| Crystal | Space group | Case | Theory | Result | experimental value |
|---|---|---|---|---|---|
| orthorhombic SiTeS | I2_12_12_1 | - | r2SCAN+rVV10 | heat of formation -0.4 eV atom⁻¹ | - |
| epsilon-TiO | - | - | PBEsol | heat of formation -2.7 eV atom⁻¹ | TiO (phase not stated): formation enthalpy -518.4 kJ/mol (298 K) |
| AgBiS2 | C2/c | temperature: 300 | Boltzmann equation in PET-MAD, on a structure that the potential relaxed and DFT didn't | κC/(κP + κC) at 300 K (phonon BTE, ML potential) 45.74 %; four-phonon scattering fraction for heat-carrying phonons at 300 K (BTE, MLIP) 23.4 %; MLIP-BTE mean free path Λ50 at 50% thermal conductivity accumulation at 300 K 3.8 nm; a-axis lattice thermal conductivity at 300 K (BTE, machine-learned potential) 0.51 W/m-K; κph,b (300 K, MLIP + BTE) 0.60 W/m-K; κL along c at 300 K (MLIP-BTE) 0.67 W/m-K | AgBiS2 (alloy, Fm-3m): thermal conductivity 0.68 W/(m K) (298 K, less the electrons' part); AgBiS2 (phase not stated): thermal conductivity 0.68 W/(m K) (298 K, lattice part, n-type) |
| orthorhombic Rb3Ba4AgHf2Zr2Nb4O24 | Cmm2 | - | HSE06 | computed band gap Eg 3.8 eV | - |